HSEsol+SOC predicts that the (101) surface of PdTl2 (space group No. 140) (8.7 Å film) has an electronic density of states near the Fermi level (within about 0.2 eV) of 0.439 states/eV per atom.

DFT-r2SCAN predicts that the (10-10) surface of Pt2Si3 (space group No. 194) (13.5 Å film) has a calculated band-gap energy of 0.00 eV.

RS-DDH predicts that a Pt atom occupying a Zr lattice site in baddeleyite (ZrO2) (1 in 8) has a calculated width of the largest electronic gap close to EF of 4.134 eV and a calculated electronic gap between occupied and empty levels of 4.134 eV. Measurements on undoped ZrO2 (P21/c) find a band gap of 5.3 eV.

r2SCAN+SOC gives MgZn4Se4Te (space group No. 8) a calculated width of the largest electronic gap close to EF of 1.672 eV and a calculated electronic gap between occupied and empty levels of 1.672 eV.

DFT-PBEsol gives ScPtNiGa (space group P-6m2) a lowest zone-center optical phonon frequency (negative if imaginary) of 70.26 cm-1.

DFT-r2SCAN gives a neutral La monovacancy in MgLa2MoO6 (space group No. 148) (30-atom cell) an average displacement of first-nearest-neighbor atoms away from the defect site of 0.208 angstrom and a largest host-atom relaxation distance of 0.231 angstrom.

DFT-r2SCAN predicts that the (11-20) surface of Co2Ag3Cu (space group No. 156) (4.0 Å film) has an electronic density of states near the Fermi level (within about 0.2 eV) of 0.404 states/eV per atom, a spin polarisation in the vicinity of the Fermi level of -43.18 % and a maximum local spin moment of 2.087 Bohr magnetons.

TASK predicts that FrAgS (space group No. 63) has a hole effective mass (harmonic mean over directions) of 1.273 m_0.

PBEsol+DMFT gives an ultrathin sheet of VSe5 (space group No. 63) (1 layer) a largest long-lived d-shell local moment in the paramagnetic state of 1.247 Bohr magnetons and a maximum instantaneous local moment of a d shell of 1.984 Bohr magnetons.

DFT-r2SCAN gives the (010) surface of Mg2CdZnO4 (space group No. 8) (5.0 Å film) an electron affinity (EA) of 3.53 eV.

DFT-r2SCAN gives CaCo4Sn6 (space group No. 121) an a-axis length of 6.676 angstrom, a cell length c of 9.295 angstrom, a density ρ of 7.920 g/cm³, a mean NN distance of 2.574 angstrom and a shortest interatomic distance d_min of 2.494 angstrom.

DFT-r2SCAN gives the (010) surface of RuPtO4 (space group P21/c) (9.0 Å film) a workfunction of 6.37 eV.

PET-MAD-S 1.6 (machine-learned potential) predicts that La2RuSi (space group No. 160) has a volume of 29.5 Å³ per atom.

BLYP predicts that the (11-20) surface of CoAl3 (space group No. 164) (8.4 Å film) has an electronic density of states near the Fermi level (within about 0.2 eV) of 0.698 states/eV per atom, a spin polarisation in the vicinity of the Fermi level of -18.00 % and a maximum local spin moment of 0.817 Bohr magnetons.

r2SCAN+rVV10 gives a Sb atom occupying a Ge lattice site in FeNi2GeO6 (space group No. 146) (1 in 4) an electronic density of states near the Fermi level (within about 0.4 eV) of 0.228 states/eV per atom, a spin polarisation in the vicinity of the Fermi level of 97.83 %, a net spin magnetic moment per cell of 33 Bohr magnetons and a maximum local spin moment of 3.991 Bohr magnetons.

DFT-PBEsol predicts that Ag4B4TeSSe6 (space group No. 1) has a median optical excitation energy of 4.423 eV and a mixing energy relative to Ag2B2SSe3 and Ag2B2TeSe3 in the P1 structure of -1.955 meV per atom.

vdW-DF3-opt1 gives In2Hf2O7 (space group C2/m) a calculated band-gap energy of 2.53 eV.

DFT-PBEsol predicts that CsCl-type RhIn (space group Pm-3m) has a volume of 16.2 Å³ per atom. As measured, RhIn (Pm-3m) has a volume of 16.32 Å³/atom (diffraction).

r2SCAN-L gives an ultrathin sheet of Sc4C2F3 a workfunction of 3.67 eV.

WC gives MgY2Pd3Al4 (space group No. 115) an electronic density of states near the Fermi level (within about 0.4 eV) of 0.598 states/eV per atom.

DFT-HSE06 predicts that the (100) surface of Sr2Pt2Al3 (space group No. 12) (14.6 Å film) has an electronic density of states near the Fermi level (within about 0.2 eV) of 0.419 states/eV per atom.

DFT-r2SCAN predicts that the (100) surface of YAu (space group No. 63) (7.4 Å film) has an electronic density of states near the Fermi level (within about 0.2 eV) of 0.939 states/eV per atom.

DFT-r2SCAN predicts that the (100) surface of HfMoN2 (space group No. 62) (5.4 Å film) has a workfunction of 4.52 eV.

DFT-PBEsol gives a neutral Ta antisite on the Cu site (next to 3 Cu, 8 Ni and 1 Ta) in TaNi6Cu5 (space group No. 10) (24-atom cell) an electronic density of states near the Fermi level (within about 0.4 eV) of 0.550 states/eV per atom.

r2SCAN+D3(BJ)-ATM gives the (100) surface of In3GaP4 (space group I-42m) (5.8 Å film) a surface energy γ of 1.05 J/m².

DFT (LDA) gives a neutral interstitial O atom in CuGe2P3 (space group No. 44) (30-atom cell, from the pure elements) (remark: doubtful: it includes the strain energy of another functional's geometry) a ΔEf of -1.75 eV.

DFT-PBEsol predicts that a Cd atom occupying a Pd lattice site in BaCa3Pd (space group No. 221) (1 in 8) (remark: doubtful) has a ΔE_sub of 1.16 eV.

DFT (LDA) predicts that the (100) surface of RbMgSb (space group No. 129) (21.8 Å film) has a surface energy γ of 0.51 J/m².

DFT-r2SCAN predicts that a S atom occupying a N lattice site (next to 2 Hf, 2 Nb and 2 Ti) in HfTi2NbN4 (space group No. 65) (1 in 16) has an electronic density of states near the Fermi level (within about 0.4 eV) of 0.362 states/eV per atom.

DFT (LDA) predicts that the neutral Al self-interstitial in In3Al4P4Sb3 (space group No. 160) (42-atom cell) has an electronic density of states near the Fermi level (within about 0.4 eV) of 0.191 states/eV per atom.

DFT-r2SCAN predicts that a Ga atom occupying an In lattice site in Zr6AgIn (space group No. 200) (1 in 4) has an electronic density of states near the Fermi level (within about 0.4 eV) of 0.925 states/eV per atom.

DFT-PBEsol predicts that Mn2Fe2Co (space group No. 166) (remark: without LO-TO splitting) has a highest phonon wavenumber at q = 0 (without LO–TO splitting) of 302 cm-1.